First-principles data

Task: estimate the PBEsol+DMFT result for Co2Lu2LaB2O3 (I4/mmm).
Answer: largest screened d-shell local moment in the paramagnetic phase 0.057 μ_B, largest instantaneous d-shell magnetic moment 1.342 μ_B and quasiparticle mass renormalization 1.096

Task: estimate the SevenNet-l3i5 (machine-learned potential) result for Nb5Ag (Cmmm).
Answer: volume 18.2 Å^3/atom

Q: What does PET-OMat-S+D3(BJ) (machine-learned potential) give for Mo2VReS8 (Imm2)?
A: The softest optical mode frequency at q = 0 (negative if unstable) is 29.65 cm^-1.

Q: What does DFT-PBEsol give for Y6WO12 (R-3) (at 8 GPa)?
A: The optical transition energy (median) is 8.586 eV.

Task: estimate the rVV10 result for C2H2N2O (Pnma) (at 3 GPa).
Answer: volume 9.4 Å^3/atom

Task: estimate the hybrid DFT (HSE06) result for VBaSbO6 (P312).
Answer: calculated Eg 3.05 eV

Q: What does SevenNet-0 (machine-learned potential) give for Pb5SnSe6 (P-3m1) (+2% biaxial strain in the (11-20) plane)?
A: The volume is 30.4 Å^3/atom.

In experiments on unstrained PbO2 (P42/mnm), the volume is 13.87 Å³/atom (diffraction).
Task: estimate the DFT (LDA) result for beta-lead dioxide ((110) in-plane biaxial strain of +0.5%).
Answer: volume 13.9 Å^3/atom